Simulation summary

| crystal | space group | case | measured | method | remark | result |
|---|---|---|---|---|---|---|
| CuPt-ordered InAlP2 | R3m | (11-20) surface, 8.0 Å film | - | PBE+D3(BJ) | - | EA 3.98 eV |
| orthorhombic mercury monoxide | - | neutral O vacancy (VO), 32-atom cell, Hg-rich | - | PET-OMAD-S+D3(BJ) (machine-learned potential) | - | formation enthalpy 0.60 eV |
| GaMg2Li(110) surface | Fm-3m, #225 | 6.9 Å film | - | DFT (r2SCAN) | - | vacuum work function 3.97 eV |
| CuSnO2 | P4mm | sheet, 1 layer | - | PBE+D3(BJ) | - | formation energy per atom -0.69 eV atom⁻¹ |
| HgMn2S3 | Imm2, #44 | - | - | revPBE | doubtful: it includes the strain energy of another functional's geometry | formation energy per atom -0.55 eV atom⁻¹ |
| NaBiF4 (sodium bismuth tetrafluoride) | R-3m, #166 | (11-20) facet, 6.2 Å film | - | SevenNet-0 (machine-learned potential) | - | E_surf 0.33 J m-2 |
| In2Pt3(0001) surface | P6_3/mmc, #194 | 6.9 Å film | bulk In2Pt3 (P63/mmc): band gap = 0 eV (a metal, no gap) | DFT (r2SCAN) | - | computed band gap 0.00 eV |
| 1T-SnSe2 | P-3m1 | sheet, 3 layers | - | PBE+D3(BJ) | - | ionization energy 5.90 eV |
| TaAlPb2O6 | P4/mmm, #123 | - | - | SevenNet-l3i5 (machine-learned potential) | - | average volume per atom 12.6 A^3/atom |
| TiZrSi2 | Pmn2_1, #31 | - | - | DFT-PBE | - | average volume per atom 16.4 A^3/atom |
| SnHfS4 | P-3m1, #164 | substitutional N impurity at the S site (NS) (next to 3 Hf), 1 in 16 | - | PBE+D3(BJ) | doubtful | total spin magnetic moment of the cell 0.422 Bohr magnetons; maximum site-projected spin moment 0.098 Bohr magnetons |
| Sn2CuPt(10-10) surface | P-3m1, #164 | 3.5 Å film | - | DFT-PBE | - | computed band gap 0.00 eV |
| NiCoGe2Si2(11-20) surface | R-3m, #166 | 3.9 Å film | - | DFT-PBEsol | - | ⟨dNN⟩ 2.278 Å; slab thickness between the outermost nuclei 2.142 Å; shortest interatomic distance d_min 2.196 Å |
| NiCo(10-10) surface | R-3m, #166 | 4.9 Å film | - | SevenNet-l3i5 (machine-learned potential) | - | E_surf 2.44 J m-2 |
| TiZrS4 | P-3m1, #164 | neutral native Zr interstitial (Zr(i)), under +1% of biaxial strain in the (0001) plane, 24-atom cell, from the pure elements | - | PET-OMat-S+D3(BJ) (machine-learned potential) | - | formation enthalpy -3.34 eV |
| In4CuAg | I422, #97 | neutral Cu vacancy (VCu), 24-atom cell, from the pure elements | - | SevenNet-l3i5 (machine-learned potential) | - | formation enthalpy 0.02 eV |